Simulation summary

CdReO4I (space group C2/m) was studied in DFT-r2SCAN, where its shortest Re–O bond length equals 1.72 Å, its shortest Cd–O bond length equals 2.35 Å and its shortest Cd–I bond length equals 2.84 Å.

Sr4Pt3Cu (space group Pmm2) was studied in DFT-r2SCAN, where its enthalpy of formation equals -0.71 eV per atom.

K2WBr4Cl2 (space group C2/m) was studied in r2SCAN+U+rVV10, where its enthalpy of formation equals -1.39 eV per atom.

KPtAtO6 (space group P312) was studied in r2SCAN+SOC, where its valence-band spin splitting equals 85 meV, its valence-band linear Rashba/Dresselhaus spin-splitting coefficient equals 0.36 eV Å, its SOC-induced conduction-band spin splitting equals 51 meV and its k-linear conduction-band spin-splitting coefficient equals 0.27 eV Å.

wurtzite indium(III) phosphide was studied in r2SCAN+rVV10, where its mh (∥ ab) equals 0.61 m₀ and its hole effective mass along c equals 0.98 m₀. Measurements on InP (P63mc) find a hole mass of 0.25 m_e (nanostructure, in the basal plane, magneto-photoluminescence up to 29 T) and a hole mass of 0.81 m_e (nanostructure, along c, magneto-photoluminescence up to 29 T).

Eu2AtBr3 (space group P63mc) was studied in r2SCAN+rVV10, where its enthalpy of formation equals -2.09 eV per atom.

FeAlF6 (space group P-31c) was studied in r2SCAN+U, where its ratio of bulk to shear moduli (K/G) equals 1.07, its longitudinal elastic wave velocity (vl) equals 6.01 km s⁻¹, its transverse acoustic velocity equals 3.88 km s⁻¹, its average sound speed v_avg equals 4.25 km s⁻¹, its ΘD equals 569 K and its glass limit of κ_lat equals 1.5 W/(m K).

Within r2SCAN+U+rVV10, Cs5CrCl8 (space group Cmmm) is found to have a mean atomic volume of 43.1 Å^3/atom.